Simulation summary

Ni$_3$HgN (Pm$\bar{3}$m)
functional: PBEsol, at 300 K with vibrations
volume at 300 K with vibrations by PBEsol: 11.23 Å³ per atom

Zr$_2$Co (I4/mcm)
functional: PBEsol, at 300 K with vibrations
volume at 300 K with vibrations by PBEsol: 17.78 Å³ per atom
measured: volume 18.62 Å³/atom (diffraction)

D024 TiPd$_3$
functional: PBEsol, at 300 K with vibrations
volume at 300 K with vibrations by PBEsol: 14.61 Å³ per atom
measured: TiPd3 (Pm-3m): volume 13.94 Å³/atom (diffraction)

Th$_2$MoC$_2$ (I4/mmm)
functional: PBEsol, at 300 K with vibrations
volume at 300 K with vibrations by PBEsol: 18.48 Å³ per atom

ErAlWO$_6$ (P312)
functional: PBEsol, at 300 K with vibrations
volume at 300 K with vibrations by PBEsol: 11.60 Å³ per atom

Er3Tl (Pm-3m)
functional: PBEsol, at 300 K with vibrations
volume at 300 K with vibrations by PBEsol: 26.54 Å³ per atom

Co2Ni2BeB4 (Immm)
functional: PBEsol, at 300 K with vibrations
volume at 300 K with vibrations by PBEsol: 8.11 Å³ per atom

Zr$_7$B$_{10}$N$_2$ (R$\bar{3}$m)
functional: PBEsol, at 300 K with vibrations
volume at 300 K with vibrations by PBEsol: 10.54 Å³ per atom

CaOsSi3 (I4mm)
functional: PBEsol, at 300 K with vibrations
volume at 300 K with vibrations by PBEsol: 17.37 Å³ per atom

CuSi$_4$P$_3$ (Pmm2)
functional: PBEsol, at 300 K with vibrations
volume at 300 K with vibrations by PBEsol: 18.42 Å³ per atom

Sc$_2$Os$_3$Al (P6$_3$/mmc)
functional: PBEsol, at 300 K with vibrations
volume at 300 K with vibrations by PBEsol: 16.36 Å³ per atom

Hg$_3$Tl$_4$ (I$\bar{4}$3d)
functional: PBEsol, at 300 K with vibrations
volume at 300 K with vibrations by PBEsol: 28.43 Å³ per atom

Sc$_2$Re$_3$Al (P6$_3$/mmc)
functional: PBEsol, at 300 K with vibrations
volume at 300 K with vibrations by PBEsol: 16.86 Å³ per atom

DyTl$_2$In (P4/mmm)
functional: PBEsol, at 300 K with vibrations
volume at 300 K with vibrations by PBEsol: 25.29 Å³ per atom

Er2AlSi2 (Immm)
functional: PBEsol, at 300 K with vibrations
volume at 300 K with vibrations by PBEsol: 19.47 Å³ per atom
measured: volume 19.56 Å³/atom (diffraction)

TaTc (Pm$\bar{3}$m)
functional: PBEsol, at 300 K with vibrations
volume at 300 K with vibrations by PBEsol: 15.75 Å³ per atom
measured: volume 15.96 Å³/atom (diffraction)

LiHf$_2$TiN$_4$ (I$\bar{4}$m2)
functional: PBEsol, at 300 K with vibrations
volume at 300 K with vibrations by PBEsol: 10.49 Å³ per atom

niobium dihydride (NbH$_2$) (P6$_3$mc)
functional: PBEsol, at 300 K with vibrations
volume at 300 K with vibrations by PBEsol: 7.75 Å³ per atom
measured: NbH2 (Fm-3m): volume 7.92 Å³/atom (diffraction)

Y$_2$Au$_2$Sn (P4$_2$/mnm)
functional: PBEsol, at 300 K with vibrations
volume at 300 K with vibrations by PBEsol: 22.91 Å³ per atom

Cu$_2$ZnGa (Pmmn)
functional: PBEsol, at 300 K with vibrations
volume at 300 K with vibrations by PBEsol: 12.89 Å³ per atom

Er$_2$NiGa$_3$ (Cm)
functional: PBEsol, at 300 K with vibrations
volume at 300 K with vibrations by PBEsol: 18.27 Å³ per atom

Hf$_3$Ta$_2$Ga$_3$H (P6$_3$/mcm)
functional: PBEsol, at 300 K with vibrations
volume at 300 K with vibrations by PBEsol: 16.11 Å³ per atom

Y$_2$CH$_2$ (P$\bar{3}$m1)
functional: PBEsol, at 300 K with vibrations
volume at 300 K with vibrations by PBEsol: 13.80 Å³ per atom
measured: volume 13.88 Å³/atom (diffraction)

dititanium carbide (Ti$_2$C) (Fd$\bar{3}$m)
functional: PBEsol, at 300 K with vibrations
volume at 300 K with vibrations by PBEsol: 13.11 Å³ per atom